Simulation summary

SnMn<sub>3</sub> in Pm-3n (keeping the V<sub>3</sub>Sn lattice) was studied in mTASK, where its net moment equals 2.90 μB per atom.
Fe<sub>3</sub>V in Pm-3m was studied in RPA@PBEsol (remark: doubtful: it includes the strain energy of another functional's geometry), where its energy of formation equals 0.06 eV per atom.
Within rVV10, C<sub>7</sub>H<sub>4</sub>Cl<sub>2</sub>Se in P2<sub>1</sub>/m is found to have a lowest optical phonon at the zone centre (negative if imaginary) of 24.67 cm⁻¹.
Within rVV10, C<sub>24</sub>H<sub>20</sub>O<sub>4</sub> in P2<sub>1</sub>/c is found to have a volume of 9.1 Å³ per atom. When it is measured, the volume is 9.59 Å³/atom (270 K, diffraction).
Within LMBJ, Al<sub>8</sub>N<sub>2</sub>AsP<sub>3</sub>Sb<sub>2</sub> in C2 is found to have a hole mass (harmonic mean over directions) of 1.074 m_e.
Within r²SCAN, RbGeBi in P63mc (+3.6% shear strain between [1-100] and [0001]) is found to have an energy relative to the unstrained cell of 2.054 meV/atom and a shear stress of 0.499 GPa.
Within r2SCAN+SOC, TaW2Mo13 in P4/mmm (remark: doubtful) is found to have a density of states within about 0.4 eV of the Fermi level of 0.531 states/eV per atom.
Within HSE06, Sc4ZrN5 in I4/m (+0.5% biaxial strain in the (100) plane) is found to have a calculated band gap of 0.00 eV.
Within HSE06, In<sub>2</sub>Cr<sub>5</sub>Ti in P-4m2 (remark: doubtful: it includes the strain energy of another functional's geometry) is found to have an energy of formation of 1.05 eV per atom.
Within HSE06, Zr<sub>6</sub>C in P-31m is found to have an energy of formation of -0.28 eV per atom.
Within PBEsol, vanadium monotelluride in Cmcm (+2% biaxial strain parallel to (001)) is found to have a net moment of 0.00 μB per atom.
Within PBEsol, Sn<sub>2</sub>AuPt<sub>9</sub> in P4/mmm (+3% biaxial strain parallel to (001)) (remark: doubtful) is found to have an energy relative to the unstrained cell of 14.44 meV/atom.
Nb2SeS in Cm (-2% biaxial strain in the (001) plane) was studied in MS-B86bl, where its density of states within about 0.4 eV of the Fermi level equals 0.625 states/eV per atom.
Au<sub>3</sub>AgNb<sub>6</sub> in Amm2 was studied in PBEsol, where its density of states within about 0.2 eV of the Fermi level equals 0.719 states/eV per atom, its shear modulus (Hill average) equals 66.85 GPa, its Young's modulus (Hill average) equals 179.3 GPa, its Poisson's ratio (Hill average) equals 0.341, its longitudinal speed of sound in a polycrystal equals 4.785 km/s and its transverse speed of sound in a polycrystal equals 2.350 km/s.
Within PET-OMat-S (machine-learned potential), double perovskite strontium aluminum tantalate in Fm-3m is found to have a volume of 12.1 Å³ per atom.
BaCrS2 in P4/nmm (-3% biaxial strain in the (001) plane) was studied in MACE-MPA-0 (machine-learned potential), where its volume equals 23.6 Å³ per atom.